Computed values

RhSn2 [I4/mcm] | DFT-PBEsol | calculated energy gap 0.00 eV; vs lab value: band gap = 0 eV (C16, a metal, no gap)
AlB2-type CrB2, (11-20)-plane biaxial strain: +1.5% | DFT-r2SCAN | density of states within about 0.2 eV of the Fermi energy 0.386 states/eV per atom | average band velocity magnitude at EF 3.316 10⁵ m/s | spin polarisation in the vicinity of the Fermi level 65.39 % | largest local magnetic moment (spin contribution) 2.149 μ_B | strain energy Es 5.800 meV/atom | direction-averaged in-plane stress σip (positive for tension) 7.793 GPa; vs lab value: unstrained CrB2 (hexagonal C32 (AlB2-type), P6/mmm): ordered moment = 0.5 μB (single crystal, for Cr, neutron scattering)
LuCoC2 [Amm2], +1.5% shear strain between [001] and [010] | DFT-r2SCAN | lowest optical phonon frequency at Γ (imaginary shown as negative) 172.0 cm^-1
CaIrGaSi [R3m], on the lattice of CaIrGaAl | DFT-PBEsol | in-plane ρλ product 11.95 10⁻¹⁶ Ω m² | product of resistivity and electron mean free path along the c direction 18.03 10⁻¹⁶ Ω m²
Ba4P2O [Cmce, orthorhombic], (001)-plane biaxial strain: +1% | DFT-r2SCAN (remark: doubtful) | mean high-frequency relative permittivity 6.972 | orientationally averaged refractive index in the long-wavelength limit 2.640
Nb2Ru [Fmmm, orthorhombic] | SevenNet-0 (machine-learned potential) | average volume per atom 17.0 Å³/atom
VIr3 [P63/mmc, hexagonal] | DFT-r2SCAN (remark: without LO-TO splitting) | highest-frequency Γ mode without LO–TO splitting 233 cm^-1
In3AlAs4 [P3m1], on the lattice of In3AlP4 | DFT-HSE06 | calculated minimum direct band gap 1.464 eV
Cr3Al [Fm-3m, cubic] | DFT-r2SCAN (remark: doubtful) | D_calc 5.618 g cm⁻³ | average nearest-neighbor distance 2.599 Å | unit-cell parameter a 6.003 Å | mean Cr-site bond distance (CN = 8) 2.599 Å
BaLaSn2O6 [Fm-3m, cubic] | DFT (LDA) (remark: doubtful: the average over energy may be far from the value at the Fermi level itself, and can even change the other way) | density of states within about 0.2 eV of the Fermi energy 1.079 states/eV per atom
InNbF6 [Fm-3m] | DFT-HSE06 | calculated energy gap 4.23 eV
LiLa2CuO2S2 [P-4m2, tetragonal], (100)-plane biaxial strain: -1.6% | DFT-r2SCAN | lowest optical phonon frequency at Γ (imaginary shown as negative) 74.13 cm^-1 | mean high-frequency relative permittivity 5.830 | orientationally averaged refractive index in the long-wavelength limit 2.414
PtRuCuAl3 [Pmm2, orthorhombic] | r²SCAN+SOC | average volume per atom 16.1 Å³/atom
Ti3AlB [Pm-3m, cubic] | PET-OMat-S (machine-learned potential) | lowest optical phonon frequency at Γ (imaginary shown as negative) 196.6 cm^-1
CuAlSTe [Cc, monoclinic], under biaxial strain of +3% in the (001) plane, other dimensions fixed | DFT-r2SCAN (remark: without LO-TO splitting) | highest-frequency Γ mode without LO–TO splitting 379 cm^-1
Nb4InC2P [P-6m2, hexagonal] | DFT-PBEsol | C44 140.3 GPa | isotropic Poisson ratio (VRH) 0.252 | aggregate compressional wave velocity VP 6.667 km/s | transverse wave speed cT in a polycrystalline solid 3.838 km/s | θD from the mean sound velocity 521.1 K
EuB2 [I4/mmm] | HSE12s (remark: not the ground state) | calculated energy gap 0.00 eV
SnSi2P3 [P1, triclinic] | vdW-DF3-opt1 | enthalpy of formation -0.06 eV per atom
MgZnSn2As4 [I-4, tetragonal] | DFT-HSE06 | enthalpy of formation -0.33 eV per atom
Ag2SnGeBr6 [R3, rhombohedral], -3% uniaxial strain parallel to [0001] | DFT-PBEsol | calculated energy gap 1.94 eV
NiPbO3 [R-3, rhombohedral] | HISS (remark: doubtful: it relaxed to a cell whose proportions differ from the given one's by over 8%) | C44 2.41 GPa | highest phonon frequency at q = 0 for the cell used in the calculation 755.4 cm^-1 | isotropic Poisson ratio (VRH) 0.218
Ga3AlP3As [Cm, monoclinic] | PET-OMAD-S (machine-learned potential) | enthalpy of formation -0.42 eV per atom
Pb3Hg2Se3Te2 [Cm, monoclinic], with the lattice vectors of Cd3Hg2Se3Te2 | DFT-HSE06 | calculated minimum direct band gap 1.562 eV
LaAgZn2 [R-3m] | DFT-HSE06 | calculated energy gap 0.00 eV